Calculated properties

hybrid DFT (HSE06) predicts that InAl3Ga3P4Sb3 [Cm, No. 8] (biaxially strained by -3% in the (001) plane) has a calculated direct band gap of 0.846 eV, a strain energy of 18.54 meV per atom and a mean in-plane normal stress in the tension-positive convention of -4.158 GPa.
hybrid DFT (HSE06) gives Sr2SnO4 (distrontium stannate) [Cmce, No. 64] (biaxially strained by -2% in the (100) plane) a calculated direct band gap of 5.043 eV, a strain energy of 9.704 meV per atom and a mean in-plane normal stress in the tension-positive convention of -5.395 GPa. When unstrained Sr2SnO4 (Cmce) is measured, the optical gap is 4.6 eV (roughly, at an unstated temperature, by optical absorption).
hybrid DFT (HSE06) gives SrNbNO2 [P4mm, No. 99] a calculated direct band gap of 3.513 eV. When SrNbNO2 (alloy, I4/mcm) is measured, the band gap is 1.9 eV (optical absorption edge).
hybrid DFT (HSE06) gives In6P3As2Sb [Pmm2, No. 25] a calculated direct band gap of 0.562 eV.
AM05 gives YIn2AlN4 [I-4] a calculated direct band gap of 1.695 eV.
TASK predicts that Pb2MgS3 [P-3m1, No. 164] (constrained to the Pb2CdS3 lattice) has a calculated direct band gap of 2.093 eV.
DFT (r2SCAN) predicts that MgZn2Se3 [P-3m1] has a calculated direct band gap of 0.900 eV.
rVV10 predicts that 3R-Lu2CCl2 (under an applied pressure of 4.5 GPa) has a calculated direct band gap of 0.950 eV.
HISS+SOC gives Al4NAs2Bi [I-4, No. 82] a calculated direct band gap of 0.456 eV.
DFT-PBEsol gives Na2CdSiS2Se2 [Fmm2, No. 42] a calculated direct band gap of 1.626 eV.
QSGW gives BeCdO2 [I-42d] (at 6 GPa) a calculated direct band gap of 4.241 eV.
DFT-PBEsol predicts that RbKZn2P2 [P-3m1, No. 164] has a calculated direct band gap of 0.807 eV.